Formula; Space group; System; Method; Cell volume per atom [Å3/atom]; experiment
MoNi4; I4/m; -; DFT-LDA; 11; volume = 11.66 Å³/atom (diffraction)
Hg5Se4Te; R3m; +2.4% uniaxial strain along [0001]; r²SCAN+D3(BJ)-ATM; 31; -
tantalum tungsten molybdenum silicide (TaWMo2Si8); #47; -; r²SCAN+SOC; 14; -
LiMgPtSn; F-43m; -; revTPSS; 16; volume = 16.36 Å³/atom (diffraction)
Al2TeS2; Cc; -; GGA-PBEsol; 24; -
RhSn2; I4/mcm; -; SevenNet-0 (machine-learned potential); 20; volume = 19.37 Å³/atom (diffraction)
CdHgZn6Se8; P3m1; -; PET-MAD-S 1.6 (machine-learned potential); 24; -
Zr2Si (dizirconium silicide); #140; -; PET-OMAD-S (machine-learned potential); 19; volume = 19.39 Å³/atom (diffraction)
Cu4SiP; #166; -; optB88-vdW; 14; -
Hg4Al intermetallic; #71; -; GGA-PBEsol; 22; -
La3YLu2Sb3Bi3; #8; -; GGA-PBEsol; 31; -
scandium yttrium phosphide (ScY2P); #166; -; optB88-vdW; 27; -
lithium silver tantalum oxide (LiAgTa2O6); #146; -; vdW-DF-cx; 11; -
barium lutetium oxide (Ba2Lu2O5); #123; under biaxial strain of -3% in the (001) plane; MACE-MPA-0 (machine-learned potential); 17; -
Cd3S2Se; #15; -; PET-OMat-S (machine-learned potential); 22; -
TaW2CN2; #5; pressure: 5 GPa; GGA-PBEsol; 10; -
In2AlP2Sb; #156; -; MS-B86bl; 27; -
Ca2AuMg intermetallic; #123; -; HSE; 27; -
yttrium hafnium boride (YHfB4); #191; periodic 1/1 multilayer; GGA-PBEsol; 11; -
LaAl3 (lanthanum trialuminide); #166; -; r²SCAN; 22; -
MgZn2SeTe2; #156; +2.4% uniaxial deformation along [0001]; revTPSS; 28; -
Ga2AlB2N5; #160; -; PET-OMAD-S (machine-learned potential); 9; -
Ge3Si; P3m1; -2% biaxial strain in the (0001) plane; GGA-PBEsol; 21; -
HfZrVNi intermetallic; #99; -; r²SCAN; 17; -